DFT results

[GGA-PBE] NiAg2 (Fmmm): average volume per atom = 15 Å³ per atom
[GGA-PBEsol] Co₂NiAl (I4/mmm): average volume per atom = 11 Å³ per atom
[r²SCAN] MnFe (Pm3̄m) (remark: doubtful): average volume per atom = 13 Å³ per atom
[PET-OMat-S+D3(BJ) (machine-learned potential)] Cd₄Zn₂SSe₅ (P1): average volume per atom = 26 Å³ per atom
[rev-vdW-DF2] B1 sodium fluoride: average volume per atom = 13 Å³ per atom [experimental value: volume 12.49 Å³/atom (341 K, diffraction)]
[revPBE] FeSnAs (Pmn2₁): average volume per atom = 19 Å³ per atom
[GGA-PBEsol] TaWC₂ (P6̄m2): average volume per atom = 11 Å³ per atom
[GGA-PBEsol] ZrTi₂Si₃O₁₂ (P1): average volume per atom = 16 Å³ per atom
[MACE-MPA-0+D3(BJ) (machine-learned potential)] Hf2TiS3Se3 (Cm): average volume per atom = 22 Å³ per atom
[PBE+D4] Hg₂PBr (R3m): average volume per atom = 30 Å³ per atom
[PBE+D3(BJ)] Hf₂SeS₃ (Cm): average volume per atom = 22 Å³ per atom
[GGA-PBEsol] A-lanthana: average volume per atom = 16 Å³ per atom [experimental value: La2O3 (Ia-3): volume 18.62 Å³/atom (diffraction)]
[DFT-LDA] B1 quicklime: average volume per atom = 13 Å³ per atom [experimental value: volume 13.95 Å³/atom (298 K, diffraction)]
[GGA-PBE] Ti₃MoCN (C2): average volume per atom = 13 Å³ per atom
[PET-OMat-S (machine-learned potential)] IrNiSi₂ (Pmc2₁): average volume per atom = 13 Å³ per atom
[DFT-LDA] RuPtNi₄Si₆ (I4̄2m): average volume per atom = 13 Å³ per atom
[PET-MAD-S 1.6+D3(BJ) (machine-learned potential)] rutile tin dioxide (P4₂/mnm): average volume per atom = 12 Å³ per atom [experimental value: volume 11.91 Å³/atom (diffraction)]
[PET-OMat-S (machine-learned potential)] rock-salt magnesium telluride: average volume per atom = 27 Å³ per atom [experimental value: MgTe (P63mc): volume 33.00 Å³/atom (diffraction)]
[GGA-PBEsol] GeSi₃ (C2/m): average volume per atom = 21 Å³ per atom
[DFT-LDA] SnGeO₄ (Cmmm): average volume per atom = 11 Å³ per atom
[GGA-PBE] quartz (silica) (P3₂21): average volume per atom = 13 Å³ per atom [experimental value: volume 12.57 Å³/atom (diffraction)]
[Stillinger-Weber (force field)] wurtzite mercury selenide (P6₃mc): average volume per atom = 28 Å³ per atom [experimental value: HgSe (F-43m): volume 27.98 Å³/atom (diffraction)]
[CHGNet 0.3.0 (machine-learned potential)] chalcopyrite lithium gallium telluride: average volume per atom = 30 Å³ per atom
[DFT-LDA] Mg₂CdSe₂S (Cmc2₁): average volume per atom = 25 Å³ per atom
[GGA-PBEsol] Ti₂N₂O (Cmc2₁): average volume per atom = 16 Å³ per atom
[MACE-MPA-0 (machine-learned potential)] Cs2SnI6 (Fm-3m): average volume per atom = 48 Å³ per atom [experimental value: volume 43.67 Å³/atom (293 K, diffraction)]
[DFT-LDA] PtAg₂H₂ (C2/m): average volume per atom = 11 Å³ per atom
[r²SCAN] La2BC3 (Amm2): average volume per atom = 18 Å³ per atom
[EAM (force field)] WMo3 (Immm): average volume per atom = 16 Å³ per atom
[PBE+D3(BJ)] InGaO₃ (R3̄): average volume per atom = 12 Å³ per atom [experimental value: InGaO3 (P63/mmc): volume 11.42 Å³/atom (diffraction)]
[GGA-PBEsol] CuPt-type InGaAs₂: average volume per atom = 25 Å³ per atom
[PET-OMat-S (machine-learned potential)] PtSeTe (P3m1): average volume per atom = 24 Å³ per atom